First-principles data

At the PBEsol+U+SOC level, RbFeO6I (space group P312) (at 5 GPa) shows a magnetic moment of 0.38 μB/atom. According to HSE06 hybrid DFT, BaAg2SnSe2Te2 (space group Fmm2, #42) has a formation energy of -0.76 eV/atom. At the HSEsol+SOC level, lanthanum scandium oxide (La2ScO2) (space group I4/mmm, #139) shows a volume of 27.1 Å³/atom. According to SevenNet-0 (machine-learned potential), MgHg2SeTe2 (space group Immm, #71) has a formation energy of -0.33 eV/atom. According to r2SCAN+SOC, Ba3Mg3In2Ga intermetallic (space group P-62m, #189) (+1% equibiaxial strain in (11-20)) has a volume of 33.0 Å³/atom. At the TM level, strontium calcium magnesium chloride (Sr2CaMgCl8) (space group Cmmm, #65) shows a volume of 28.6 Å³/atom. At the DFT-LDA level, Ge5Si8C (space group R3m) shows a density of states within about 0.4 eV of the Fermi level of 0.076 states/eV per atom. According to GGA-PBEsol, magnesium indium telluride (MgIn2Te4) (space group Ama2, #40) has a volume of 34.6 Å³/atom. According to SOGGA11, MgZr2Mo intermetallic (space group P4/mmm, #123) (uniaxial [001] strain of +1.5%) (remark: doubtful: it relaxed to a cell whose proportions differ from the given one's by over 8%) has a volume of 21.7 Å³/atom. According to MACE-MPA-0 (machine-learned potential), BaCd2Al intermetallic (space group Cmcm, #63) has a formation energy of -0.22 eV/atom. According to MACE-MPA-0 (machine-learned potential), niobium arsenide (NbAs2) (space group Pa-3, #205) has a formation energy of -0.02 eV/atom. According to GGA-PBEsol, TiTaCo4Ag2 intermetallic (space group P-4m2, #115) has a calculated band gap of 0.00 eV. According to SCAN+rVV10, cubic AlN (space group F-43m, #216) (at a pressure of 9 GPa) (remark: doubtful) has a hole mass (harmonic mean over directions) of 0.705 m_e. At the HSE06 hybrid DFT level, bismuth niobium oxide (BiNbO4) (space group Cmc21, #36) (+0.75% equibiaxial strain in (001)) shows a lattice constant a of 3.922 Å, a lattice constant b of 15.26 Å, a lattice constant c of 5.627 Å, a density of 7.214 g/cm³, a mean distance to the nearest neighbour of 2.003 Å and a shortest distance from O to its first shell of neighbours of 1.835 Å. Experiment gives unstrained BiNbO4 (phase not stated) a density of 7.297 g/cm³ (from XRD lattice parameters). According to GGA-PBEsol, Cu8Ge (space group I4/mmm) has a volume of 11.8 Å³/atom. According to DFT-LDA, cubic TiS2 (space group Fd-3m, #227) (-2% equibiaxial strain in (110)) has a volume of 17.5 Å³/atom. Experimentally, unstrained TiS2 (C2/m) has a volume of 39.12 Å³/atom (diffraction). At the MS-PBEl level, InSb3Se2Te4 (space group Imm2, #44) shows a density of states within about 0.2 eV of the Fermi level of 0.488 states/eV per atom. At the GGA-PBEsol level, TaPd intermetallic (space group P4/mmm, #123) shows a lowest optical phonon at the zone centre (negative if imaginary) of 130.1 cm⁻¹. At the GGA-PBEsol level, SnSi2 (space group P6422) shows a density of 4.760 g/cm³, a mean distance to the nearest neighbour of 2.622 Å, a lattice constant a of 5.712 Å, a lattice constant c of 6.478 Å and a mean distance from the Sn site to its 10 nearest neighbours of 3.108 Å. At the r2SCAN+SOC level, V2PdAg intermetallic (space group P4/mmm, #123) shows a density of states within about 0.2 eV of the Fermi level of 0.938 states/eV per atom and a mean Fermi velocity of 3.013 10⁵ m/s. At the GGA-PBEsol level, PdNi5Te6Se2 (space group R3m) (at 2 GPa) shows a volume of 20.1 Å³/atom. At the GGA-PBEsol level, magnesium lead phosphide (MgPbP2) (space group I-42d, #122) (uniaxial [001] strain of +2.4%) shows an electron effective mass of 0.05 m_e. According to r2SCAN+D3(BJ), C2N2O6S2 (space group C2/c) (at 3 GPa) has a lattice constant a of 6.478 Å, a lattice constant b of 7.513 Å, a lattice constant c of 11.13 Å, a density of 2.610 g/cm³, a mean distance to the nearest neighbour of 1.349 Å and a shortest distance from N to its first shell of neighbours of 1.278 Å. At the SevenNet-l3i5 (machine-learned potential) level, rubidium copper bismuth phosphide (Rb5CuBiP) (space group R3m, #160) shows a shear modulus (Hill average) of 4.34 GPa, a Young's modulus (Hill average) of 11.79 GPa, an elastic constant C11 of 22.21 GPa, an elastic constant C12 of 13.18 GPa, an elastic constant C13 of 5.79 GPa and an elastic constant C33 of 32.18 GPa. At the N12 level, Ru7Al intermetallic (space group Fm-3m, #225) (+6.75% shear deformation between [110] and [001]) shows a shear stress of 12.01 GPa. At the GGA-PBEsol level, Cs2AgBiBr6 double perovskite (at a pressure of 3 GPa) shows a calculated smallest direct gap of 2.250 eV. When Cs2AgBiBr6 (Fm-3m) is measured, the smallest direct gap is 2.5 eV (film, optical absorption). At the r2SCAN meta-GGA level, tantalum nickel arsenide (Ta2NiAs) (space group P21/m, #11) (+2% equibiaxial strain in (100)) shows a longest distance from Ta to its first shell of neighbours of 3.176 Å and a strain normal to the (100) plane of -1.898 %. At the DFT-LDA level, indium aluminum telluride (InAlTe2) (space group Pnma, #62) shows a volume of 29.0 Å³/atom. According to r2SCAN meta-GGA, In3BAl2Sb6 (space group Pmm2) has a volume of 30.1 Å³/atom. At the HSE06 hybrid DFT level, CoPd2CuSn4 intermetallic (space group P3m1, #156) shows a calculated band gap of 0.00 eV. At the PET-MAD-S 1.6 (machine-learned potential) level, Cu2HgGeTe4 (space group Aem2) shows a shear modulus (Hill average) of 16.72 GPa, a Young's modulus (Hill average) of 44.88 GPa, a highest zone-centre vibration of the computed cell of 201.9 cm⁻¹, an energy relative to the I-42m order of 53.68 meV/atom, a Poisson's ratio (Hill average) of 0.342 and a longitudinal speed of sound in a polycrystal of 3.274 km/s. At the r2SCAN meta-GGA level, Ag2Zn5Al intermetallic (space group Pbam, #55) shows a lattice constant a of 5.654 Å, a lattice constant b of 10.90 Å, a lattice constant c of 3.933 Å, a density of 7.807 g/cm³, a mean distance to the nearest neighbour of 2.718 Å and a shortest distance from Zn to its first shell of neighbours of 2.713 Å.